First-principles data

F6Li8S [R-3, rhombohedral] was studied in DFT (PBEsol), where its calculated band gap equals 4.8 eV. Within optB86b-vdW, AtBa2KO6 [R-3, rhombohedral] is found to have a calculated band gap of 1.5 eV. Within HSE06 hybrid DFT, In3Al2NP4 [Imm2] is found to have a calculated band gap of 0.9 eV. TlPdF3 [Pm-3m] was studied in HSE06 hybrid DFT, where its calculated band gap equals 0.0 eV. Within DFT (PBEsol), AsIn5P4 [Imm2, orthorhombic] is found to have a calculated band gap of 0.3 eV. Within HSE06 hybrid DFT, CrCu2S4 [I-42m, tetragonal] (at a pressure of 4 GPa) is found to have a calculated band gap of 1.1 eV. wurtzite zinc telluride was studied in HSE06 hybrid DFT, where its calculated band gap equals 2.3 eV. As measured, ZnTe (P63mc) has a band gap of 2.3 eV (nanostructure, micro-photoluminescence of single nanowires at room temperature). LiMgRbSe2 [I-4m2, tetragonal] was studied in rev-vdW-DF2, where its calculated band gap equals 2.5 eV. Zr2TiS3H3I3 [Cm] was studied in DFT-LDA, where its calculated band gap equals 1.0 eV. Li4RaSb2 [R-3m, rhombohedral] was studied in DD-r²SCANH, where its calculated band gap equals 1.3 eV. CdH5K3 [I4/mcm, tetragonal] was studied in HSE06 hybrid DFT, where its calculated band gap equals 4.6 eV. Within HSE12, Al2Ba2Pt [R-3m, rhombohedral] is found to have a calculated band gap of 0.0 eV. Ag3Pt [Pm-3m, cubic] (at a pressure of 2 GPa) was studied in HSE06 hybrid DFT, where its calculated band gap equals 0.0 eV. strontium diiodide (SrI2) [P-62m, hexagonal] was studied in AM05, where its calculated band gap equals 3.1 eV. BIn2NZr4 [P-3m1, trigonal] was studied in HSE06 hybrid DFT, where its calculated band gap equals 0.0 eV. α-platinic oxide [P-3m1, trigonal] was studied in rev-vdW-DF2, where its calculated band gap equals 1.2 eV. When PtO2 (P-3m1) is measured, the band gap is 1.3 eV (film, optical). Cu3Au-type Cu3Pt was studied in WC, where its calculated band gap equals 0.0 eV. Experimentally, it has a band gap of 0 eV (ordered L1_2, metallic, no gap). Within DFT (PBEsol), CuGaHg2S2Se2 [P1, triclinic] (remark: doubtful: the gap is so narrow that the bands may be crossed or inverted) is found to have a calculated band gap of 0.0 eV. Within DFT (PBEsol), Nb6InSn [Pm-3] (+2% uniaxial strain along [001], other dimensions held) is found to have a calculated band gap of 0.0 eV. Within DFT (PBEsol), AlCuInLiS3Te [P1, triclinic] is found to have a calculated band gap of 1.3 eV. Within r2SCAN meta-GGA, Zn4SeS2Te [Cm] is found to have a calculated band gap of 1.2 eV. Within evGW0@r²SCAN, AlBP2 [Pmn2_1, orthorhombic] (uniaxially strained by +1.6% along [001]) is found to have a calculated band gap of 1.5 eV. NPt6Zn2 [P4/mmm, tetragonal] (cell parameters taken from Ni6Zn2N) was studied in vdW-DF, where its calculated band gap equals 0.0 eV. hafnium monoboride (HfB) [Cmcm, orthorhombic] (cell parameters taken from NbB) was studied in HSEsol+SOC, where its calculated band gap equals 0.0 eV. Measurements on unstrained HfB (phase not stated) find a band gap of 0 eV (a metal, no gap). Within rSCAN, Si7Sn [Pmm2, orthorhombic] (cell parameters taken from GeSi7) is found to have a calculated band gap of 0.3 eV. rock-salt tantalum(IV) carbide (biaxially strained by +1.6% in the (110) plane) was studied in N12, where its calculated band gap equals 0.0 eV. Within DFT (PBEsol), SSe3TeZn5 [Cm, monoclinic] (+2% biaxial strain in (001), no Poisson relaxation) is found to have a calculated band gap of 0.8 eV. BaSSe2 [Cc, monoclinic] was studied in EV93, where its calculated band gap equals 2.1 eV. Within DD-r²SCANH, CIn2S [I-42d, tetragonal] is found to have a calculated band gap of 1.6 eV. Within HSE12, carborundum (SiC) [I2_12_12_1, orthorhombic] is found to have a calculated band gap of 0.2 eV. Experimentally, SiC (hexagonal, P63mc) has a band gap of 3.0 eV (293 K). Within HSE06 hybrid DFT, As4MgSn2Zn [I-4, tetragonal] is found to have a calculated band gap of 0.9 eV. Within BLYP, Na2SiSeO6 [R3] (+1.5% biaxial strain in the (11-20) plane) is found to have a calculated band gap of 2.9 eV.